HfZrSiGeO<sub>8</sub> [I-4, #82], Zr-site Nb, 1-in-4 replacement
functional: PBE
total magnetization of the cell: 1 μB

α-cristobalite silicon(IV) oxide (001), d<sub>slab</sub> = 5.2 Å
functional: LDA
electron affinity (EA): 4.6 eV
measured: SiO2 (phase not stated): electron affinity = 0.9 eV

Hf<sub>2</sub>GeSiO<sub>8</sub> [C2, #5]
functional: r²SCAN
theoretical largest spacing between adjacent energy levels near the Fermi level: 5.208 eV
theoretical occupied-unoccupied gap: 5.208 eV

WSSe [P-3m1, #164], 2D sheet, layer number N = 1
functional: LDA
remark: doubtful
electron affinity (EA): 3.5 eV

Zr<sub>2</sub>NbMoC<sub>4</sub> [C2/m, #12]
functional: PBE
compression modulus: 269 GPa

Ge<sub>5</sub>Si (010) [Imm2, #44], 18.2 Å film with H-terminated surfaces
functional: PBE0@PBE
theoretical electronic band gap: 1.8 eV

SrCaTi<sub>2</sub>O<sub>6</sub> (100) [I-42m, #121], d<sub>slab</sub> = 8.1 Å
functional: PBE
remark: doubtful: it includes the strain energy of another functional's geometry
surface energy σ: 0.9 J m-2

Sc<sub>2</sub>AlInN<sub>4</sub> [Pmm2, #25]
functional: LDA
volume: 11 Å³/atom

scandium orthoniobate (001) [I4<sub>1</sub>/a, #88], d<sub>slab</sub> = 5.3 Å
functional: PBEsol
ionization energy: 7.2 eV

Pd6Ge2Si [P3]
functional: PBE
electronic DOS in a window of about ±0.4 eV centered on the Fermi energy: 0.225 states/eV per atom

CdZn3S2Se2 [P3m1], neutral Zn vacancy (site 1 of 3), 32-atom cell
functional: PBEsol
average displacement of first-nearest-neighbor atoms away from the defect site: -0.112 Å
greatest distance moved by any host atom: 0.117 Å

AlB2-type YB2 [P6/mmm]
functional: PBE
electronic DOS in a window of about ±0.4 eV centered on the Fermi energy: 0.327 states/eV per atom

Ba2ZrSnO6 [P4/mmm]
functional: r²SCAN
volume: 15 Å³/atom

RuNiSi<sub>4</sub> [P4/mmm, #123]
functional: PBE
cell parameter a: 3.872 Å
c-axis length: 5.704 Å

Mo<sub>3</sub>B<sub>2</sub> [P4/mbm, #127], neutral B vacancy, 30-atom simulation cell, B-rich chemical potentials
functional: PBE
formation enthalpy: 1.4 eV

6H-carborundum
functional: HSE06
theoretical largest spacing between adjacent energy levels near the Fermi level: 2.943 eV
theoretical occupied-unoccupied gap: 2.943 eV
measured: band gap = 3.0 eV (6H, UV-Vis-NIR transmission)